First-principles data

| Formula | Space group | Method | Volume [Å³ per atom] | experiment |
|---|---|---|---|---|
| tetragonal titanium tantalum germanide Ti2TaGe | P4/mmm, No. 123 | r²SCAN | 16.4 | - |
| tetragonal ordered In0.2Ga0.4Al0.4 | P4/mbm, No. 127 | r²SCAN | 19.0 | - |
| CsDyMnCl6 | P312 | r2SCAN+U+rVV10 | 33.2 | - |
| Mg2TaMoO6 | R3 | r2SCAN+U | 11.1 | - |
| monoclinic C10H7ClN2O2 | P21, No. 4 | r2SCAN+rVV10 | 10.1 | volume 10.80 Å³/atom (296 K, diffraction) |
| hexagonal ScMgGa intermetallic | P63/mmc, No. 194 | r²SCAN | 19.6 | - |
| NbNi2Zn | Fm-3m | r²SCAN | 12.9 | - |
| rhombohedral lithium strontium vanadium chloride Li2SrVCl6 | R3, No. 146 | r2SCAN+U | 22.8 | - |
| hexagonal Pt3Sn intermetallic | P63/mmc, No. 194 | r²SCAN | 16.4 | Pt3Sn (Pm-3m): volume 16.00 Å³/atom (diffraction) |
| LiRa4Sb3O12 | Im-3m | r²SCAN | 14.7 | - |
| MnCu4Zn15 | P4/mmm | r²SCAN | 13.3 | - |
| triclinic C22H24O8 | P-1, No. 2 | r2SCAN+rVV10 | 8.6 | - |
| NbWO5 | C2/c | r2SCAN+U | 12.2 | - |
| tetragonal ordered Sr0.2Ca0.8Pd | P4/mmm, No. 123 | r²SCAN | 22.2 | - |
| rhombohedral bismuth iron scandium oxide BiFe2ScO6 | R3, No. 146 | r2SCAN+U | 11.7 | - |
| tetragonal Pd7AlP2Te2 | I4/mmm, No. 139 | r²SCAN | 18.0 | - |